Calculated properties

We ran r2SCAN, of the electrons alone, at long wavelengths on monoclinic BiFO3Te [P21/c, no. 14] and found that its birefringence magnitude is 0.115 and its index of refraction is 2.154.

When tetragonal intermetallic CaMgCd [P4/nmm, no. 129] (wavelength: 1000, thickness: 10) is calculated with DFT-PBEsol, the b* value is 12, the CIE 1976 a,b chroma is 12, the integrated solar absorptance A_sol of an optically flat surface is 25 %, the light transmittance τ_v of a layer of thickness 10 nm under daylight illumination is 45 %, the hyperbolic bandwidth is 0.00 eV and the difference in %R between polarizations (λ = 1000 nm) is 5 points.

We ran DFT-r2SCAN on NbO [Fm-3m] and found that its max. atomic moment is 0.78 Bohr magnetons, its saturation magnetization is 0.00 T, its spin polarization ratio at the Fermi energy (absolute value) is 0.0 % and its min(E_non-FM) − E_FM is -47.6 meV per magnetic atom.

When monoclinic Ga4GeS4 [Cc, no. 9] is calculated with r2SCAN+rVV10, the ρ_calc is 3.99 g cm⁻³, the formation energy ΔE_cp relative to the most competing phases is 30 meV/atom and the E_coh is 3.82 eV atom⁻¹.

We ran r2SCAN, of the electrons alone, at long wavelengths on trigonal Ag3C6CoN6 [P-31m, no. 162] and found that its index of refraction is 1.803 and its birefringence magnitude is 0.138.

We ran DFT-r2SCAN on orthorhombic thorium zinc silicide Th2ZnSi3 [Imm2, no. 44] and found that its atomic volume is 20.8 Å^3/atom.

We ran r2SCAN+rVV10 on monoclinic potassium molybdenum oxide K2Mo2O7 [P21/c, no. 14] and found that its magnetization M is 0.00 Bohr magnetons per atom.

When cubic BH4K [F-43m, no. 216] is calculated with DFT-PBEsol, the largest e_33 over all crystal orientations is 0.18 C m⁻², the maximum longitudinal piezoelectric strain coefficient is 15.3 pC/N, the highest longitudinal piezoelectric g constant is 392.2 mV m/N, the largest shear piezoelectric strain constant is 26.5 pC/N, the hydrostatic piezoelectric charge coefficient is 0.0 pC/N and the maximum electromechanical coupling coefficient k_t² is 4.5 %.

When K4LiNb3O10 [P63mc] is calculated with DFT-r2SCAN, the E_form is -2.60 eV atom⁻¹.

When Ba2OTe [P4/nmm] is calculated with an optimally tuned hybrid with spin-orbit coupling, the computed electronic band gap is 3.14 eV. When it is measured, the band gap is 2.93 eV (single crystal, optical absorption edge).

When rhombohedral AlAuGeTe3 [R3m, no. 160] is calculated with derived from perturbation theory for the dielectric response (r2SCAN), the largest principal refractive index is 5.01 and the ⟨Z*⟩(Ge) is 5.23 e.

We ran DFT-HSE06 on KNaTa2O6 [R3] and found that its computed electronic band gap is 3.76 eV.